First-principles data

According to PET-OMat-S (machine-learned potential), Al₂Y₄La [R3̄m] has a ΔEf of -0.22 eV/atom. At the BEEF-vdW level, Co₂TaB₄ [Immm] (remark: doubtful: it includes the strain energy of another functional's geometry) shows a ΔEf of -0.50 eV/atom. At the DFT (r2SCAN) level, wolframite-type MgMoO4 [P2/c] shows a ΔEf of -2.54 eV/atom. Experiment gives MgMoO4 (C2/m) a formation enthalpy of -1400 kJ/mol (298 K, Kubaschewski's thermochemical tables). At the DFT (PBEsol) level, Sr5N2S2 [C2/m] shows a ΔEf of -1.27 eV/atom. According to DFT (LDA), HfZr4Se7Te3 [P3m1] has a ΔEf of -1.22 eV/atom. According to hybrid DFT (HSE06), marcasite-type NiSe2 [Pnnm] (remark: doubtful: it includes the strain energy of another functional's geometry) has a ΔEf of -0.20 eV/atom. Experiment gives NiSe2 (Pa-3) a formation enthalpy of -109 kJ/mol (give or take 0.044, at 298 K). According to DFT (r2SCAN), Lu3Ru2Ge3 [Cmcm] has a ΔEf of -0.83 eV/atom. According to SevenNet-l3i5 (machine-learned potential), SnCuRhMg [F4̄3m] has a ΔEf of -0.35 eV/atom. At the DFT (PBEsol) level, PtCaSi [P2₁3] shows a ΔEf of -0.98 eV/atom. At the WC level, ordered AgAl₀.₅Ga₀.₅S₀.₅Se₁.₅ [P1] (remark: doubtful: it includes the strain energy of another functional's geometry) shows a ΔEf of -0.52 eV/atom. At the PET-OMAD-S (machine-learned potential) level, Y₃AsS₂ [P3̄m1] shows a ΔEf of -1.98 eV/atom. According to PET-OMat-S (machine-learned potential), Al₅Ni₂TaTi₂ [P4/mbm] has a ΔEf of -0.41 eV/atom. At the revTPSS level, Ru2Ni3Al3Si2 [Amm2] (remark: doubtful: it includes the strain energy of another functional's geometry) shows a ΔEf of -0.69 eV/atom. At the hybrid DFT (HSE06) level, Nb8Ir [I4/mmm] (remark: doubtful: it includes the strain energy of another functional's geometry) shows a ΔEf of -0.23 eV/atom. At the DFT (PBEsol) level, ordered Mg₀.₄Hg₀.₂Zn₀.₄Se [R3m] shows a ΔEf of -0.77 eV/atom. According to SevenNet-l3i5 (machine-learned potential), Zn₃Ni₂Pd [P4/mmm] has a ΔEf of -0.35 eV/atom. At the mBEEF level, Al₃Ir₂Mn [P4/mmm] (remark: doubtful: it includes the strain energy of another functional's geometry) shows a ΔEf of -0.82 eV/atom. At the SevenNet-0 (machine-learned potential) level, Cu₂Au₂Ni₃CoN₂ [Fmmm] shows a ΔEf of 0.08 eV/atom. According to PBEsol+D3, Tl4CdHgSe4 [P2/m] (remark: doubtful: it includes the strain energy of another functional's geometry) has a ΔEf of -0.23 eV/atom. At the optB88-vdW level, NbTi₂Mg [P4/mmm] (remark: doubtful: it includes the strain energy of another functional's geometry) shows a ΔEf of 0.08 eV/atom. At the PET-OMat-S (machine-learned potential) level, BiInTe₂ [R3̄m] shows a ΔEf of -0.25 eV/atom. At the PET-OMat-S (machine-learned potential) level, CuAg₇ [Cmmm] shows a ΔEf of 0.04 eV/atom. According to HSE06+D3(BJ), an atomically thin sheet of HgCa₂Br₆ [C2/m] (1-layer-thick film) (remark: doubtful: it includes the strain energy of another functional's geometry) has a ΔEf of -1.78 eV/atom. According to hybrid DFT (HSE06), RuPt [P4/nmm] (remark: doubtful: it includes the strain energy of another functional's geometry) has a ΔEf of -0.03 eV/atom. According to DFT (r2SCAN), ordered Ca₂Co₂Si₀.₅Ge₀.₅N [C2/m] has a ΔEf of -0.60 eV/atom. According to DFT (LDA), beta′-MoO₃ (remark: doubtful: it includes the strain energy of another functional's geometry) has a ΔEf of -2.25 eV/atom. In the lab, MoO3 (MoO3 type, Pnma) shows a formation enthalpy of -745.6 kJ/mol (298 K). At the SevenNet-0 (machine-learned potential) level, vacancy-ordered double perovskite Rb2ZrCl6 [Fm-3m] shows a ΔEf of -2.04 eV/atom. According to AM05, CsAsS3 [Immm] (remark: doubtful: it includes the strain energy of another functional's geometry) has a ΔEf of -0.47 eV/atom. At the hybrid DFT (HSE06) level, Sr2CaV2O8 [Cm] shows a ΔEf of -2.97 eV/atom. According to WC, SnInBaH [P3m1] (remark: doubtful: it includes the strain energy of another functional's geometry) has a ΔEf of -0.57 eV/atom. According to optB88-vdW, TaNb2O6 [P42/mnm] (remark: doubtful: it includes the strain energy of another functional's geometry) has a ΔEf of -2.92 eV/atom. At the BEEF-vdW level, RuFe₅Ti₃Si₂Ge [Cm] shows a ΔEf of -0.62 eV/atom.